Computed values

With SevenNet-0 (machine-learned potential), we obtain for trigonal Sr2CaO3 (space group P-3m1) a shear modulus (Hill average) of 53.56 GPa, a Young's modulus (Hill average) of 133.0 GPa, an elastic constant C11 of 155.8 GPa, an elastic constant C12 of 51.84 GPa, an elastic constant C13 of 50.03 GPa and an elastic constant C33 of 157.9 GPa.
Calculations on monoclinic ordered Hg0.25Mg0.75S (space group Cm) with DFT-PBE yield a mean distance from the Mg site to its 4 nearest neighbours of 2.472 Å.
With PET-OMat-S (machine-learned potential), we obtain for Na2Mn3P2Cl2 (space group C2/c) a lowest optical phonon at the zone centre (negative if imaginary) of 20.99 cm⁻¹.
With PBEsol0, we obtain for monoclinic Sc4YN5 (space group C2/m) a computed smallest direct gap of 2.473 eV.
With DFT-PBE, we obtain for Pb2AlNbO6 (space group P4/mmm) (+2% biaxial strain in the (001) plane) an energy relative to the unstrained cell of 8.893 meV/atom and a mean in-plane stress, positive in tension of 5.761 GPa.
With PW91, we obtain for WS3 (space group Pm-3m) a density of states at the Fermi level of 0.642 states/eV per atom.
Calculations on L12 LuAl3 (space group Pm-3m) (on the lattice of LuGa3) with DFT-r2SCAN yield a Poisson's ratio (Hill average) of 0.168, a longitudinal speed of sound in a polycrystal of 5.610 km/s, a transverse speed of sound in a polycrystal of 3.543 km/s and an elastic Debye temperature of 442.4 K.
Calculations on β-quartz GeO2 (space group P6222) (at 12 GPa) with PET-OMat-S+D3(BJ) (machine-learned potential) yield a volume of 14 Å³ per atom. Experiment gives GeO2 (P42/mnm) at ambient pressure a volume of 9.22 Å³/atom (diffraction).
With HSE06@PBE, we obtain for wurtzite ZnSe (space group P63mc) a computed band gap of 2.4 eV. Experimentally, it has a band gap of 2.8 eV (wurtzite, 300 K, direct).
Calculations on tetragonal HfZrTi2O8 (space group I-4m2) with SevenNet-0 (machine-learned potential) yield a volume of 13 Å³ per atom.
With DFT (LDA), we obtain for cubic iron (space group Fm-3m) (biaxially strained by +0.8% in the (001) plane) (remark: doubtful) a density of states within about 0.2 eV of the Fermi level of 1.597 states/eV per atom and a mean Fermi velocity of 3.973 10⁵ m/s.
Calculations on trigonal ZrVS4 (space group P-3m1) (biaxially strained by +1% in the (0001) plane) with PBE+D3(BJ) yield a strain normal to the (0001) plane of -0.395 %.